- CuN3 (cuprous azide) (No. 141): GW (G0W0@r²SCAN) calculated smallest direct gap 2.24 eV, calculated energy gap including spin-orbit interaction 2.23 eV, calculated min. direct gap (incl. SOC) 2.23 eV [lab value: CuN3 (I41/a): band gap 4.17 eV]
- Ba2AuGaTe5 (No. 36): r²SCAN+rVV10 main component Vzz of the EFG tensor at Au 28.3 ×10²¹ V/m², asymmetry parameter of the electric field gradient at Au 0.15, magnitude of CQ(Au) 374 MHz, frequency of the uppermost Au NQR line 188 MHz
- SiTe (silicon monotelluride) (No. 8): r²SCAN+rVV10 shifted to the HSE06 gap absorption coefficient at 589 nm from direct transitions 15 per μm
- KO2 (potassium hyperoxide) (No. 71): r²SCAN opposite-spin valence band edge below the VBM 0.63 eV, spin splitting between the conduction band edges 4.41 eV
- YPtSb (yttrium platinum antimonide) (No. 216): revTPSS mean atomic volume 23.4 Å3/atom [lab value: volume 23.05 Å³/atom (diffraction)]
- Ni5Pt6As (No. 71): r²SCAN + SOC magnetic anisotropy constant K 1.17 MJ/m³, magnetic anisotropy energy (MAE) 0.24 meV per magnetic atom, μ₀H_a 6.9 T, magnetic hardness parameter κ 2.86, theoretical maximum energy product 36 kJ/m³
- Sc2S3 (Fddd), Gd on Sc's site, site 16g at 0.12 0.12 0.38, in the growth that favours it most: r²SCAN with HSE06 band edges E_form (EF at midgap) 0.35 eV
- UAu2Al (No. 62): r²SCAN Bader partial charge averaged over U sites 1.58 e, Bader partial charge averaged over Au sites -1.52 e, Bader partial charge averaged over Al sites 1.45 e
- Ba2RhPt4Sb3 (No. 115): r²SCAN + SOC magnetic anisotropy constant K -1.04 MJ/m³, magnetic anisotropy energy (MAE) -1.5 meV per magnetic atom
- Ag2AuSnTe4 (No. 121): r²SCAN+rVV10 main component Vzz of the EFG tensor at Au 2.44 ×10²¹ V/m², asymmetry parameter of the electric field gradient at Au 0.00, magnitude of CQ(Au) 32.3 MHz, frequency of the uppermost Au NQR line 16.2 MHz
- LaAuTe (No. 129): r²SCAN+rVV10 magnitude of CQ(Au) 265 MHz, frequency of the uppermost Au NQR line 133 MHz
- Bi2O2(SO4) (C2/c), interstitial O, in the growth that favours it most: r²SCAN with HSE06 band edges defect formation energy ΔHD,q (q = +2, EF = EV) 1.41 eV
- CaIrGe2Si (No. 107): r²SCAN magnitude of CQ(Ir) 66.0 MHz, frequency of the uppermost Ir NQR line 33.0 MHz
- BaOs2P2 (No. 139): r²SCAN magnitude of CQ(Os) 517 MHz, frequency of the uppermost Os NQR line 258 MHz
- CuAuTeSe3 (No. 11), p-type carriers: HSE06 + SOC peak τ-scaled power factor σS²/τ at 300 K under the constraint abs(S) ≥ 100 μV K⁻¹ 4.4 ×10¹⁰ W/(m K² s)
- CrMn6Ge6 (No. 191): r²SCAN + SOC magnetic anisotropy constant K 0.35 MJ/m³, magnetic anisotropy energy (MAE) 0.057 meV per magnetic atom, μ₀H_a 1.4 T, magnetic hardness parameter κ 1.05, theoretical maximum energy product 79 kJ/m³
- Fr2CoCl5 (I4mm): r²SCAN+U+rVV10 on-site magnetic moment m_Co 2.08 μ_B
- YPtSb(110) grown on Pb2ZrTiO6(100) [perovskite (110)]: r²SCAN+rVV10 work of interfacial separation 1.56 J/m2, interface dipole potential 1.07 eV
- BaAu2Ga5 (No. 12): r²SCAN magnitude of CQ(Au) 107 MHz, frequency of the uppermost Au NQR line 53.4 MHz
- GeIrSe (No. 4), Cl(Se) center, 2a (0.34, 0.26, 0.94): DD-RSH-CAM (+/0) charge transition level above the VBM 0.54 eV, donor ionization energy (+/0) 0.61 eV, acceptor ionization energy (0/-) 0.65 eV, (0/-) charge transition level below the CBM 0.50 eV
- IrCu2Zn6 (No. 164), 193Ir Mössbauer parameters: r²SCAN quadrupolar splitting for Ir -1.54 mm/s, main component Vzz of the EFG tensor at Ir -9.98 ×10²¹ V/m², asymmetry parameter of the electric field gradient at Ir 0.00
- Sr2Ir3O8 (No. 12): r²SCAN Weiss temperature -15 K
- La3NiAl2O9 (No. 150): r²SCAN+U G-modulus 85.2 GPa, elastic modulus (E) 222 GPa, A^U 1.7
- tetradymite (Bi2Te2S), F(Te) center, optimal growth conditions for forming the defect: r²SCAN+rVV10 with HSE06 band edges (remark: further charges may be stable) defect formation energy ΔHD,q (q = -1, EF = EV) 2.26 eV
- InAlAs2(001) covered by Dy: r²SCAN with HSE06 band edges (remark: this method failed a lab check: a barrier's change between two contacts on one III–V crystal; this method failed a lab check: a barrier's change between two nitrides or other such compounds on Si or Ge; 4f levels left out) n-type Schottky barrier 0.15 eV, p-type Schottky barrier 1.21 eV
- Sc4FeAg3 (P4/mmm): r²SCAN G-modulus 27.2 GPa, elastic modulus (E) 73.6 GPa, A^U 0.53
- La2ScMg3 (P4/mmm): r²SCAN TN 29 K, T_MFA 44 K, Weiss temperature -3.6 K, spin-wave velocity vsw (maximum) 23 km s⁻¹
- RbAuBr4 (rubidium tetrabromoaurate(III)) (No. 14), p-type carriers: HSE06 + SOC peak τ-scaled power factor σS²/τ at 300 K 10 ×10¹⁰ W/(m K² s), peak τ-scaled power factor σS²/τ at 600 K 14 ×10¹⁰ W/(m K² s), peak τ-scaled power factor σS²/τ at 900 K 14 ×10¹⁰ W/(m K² s)
- Sr2NF (Fd-3m), F vacancy, in the growth that favours it most: r²SCAN with HSE06 band edges E_form (EF at midgap) 0.22 eV
- Pb2ZrTiO6(100) [perovskite (110)] deposited on CuGaSe2(110): r²SCAN+rVV10 with HSE06 band edges (remark: this method missed its lab check) conduction band lineup (Pb2ZrTiO6 measured from CuGaSe2) -0.30 eV
- Sr3Ag2Fe2O5S2 (I4/mmm): r²SCAN + SOC magnetic anisotropy constant K -0.25 MJ/m³, magnetic anisotropy energy (MAE) -0.17 meV per magnetic atom
- In2AsP (No. 122), As(i) center: r²SCAN+rVV10 with HSE06 band edges (+/0) charge transition level above the VBM 0.83 eV, donor ionization energy (+/0) 0.07 eV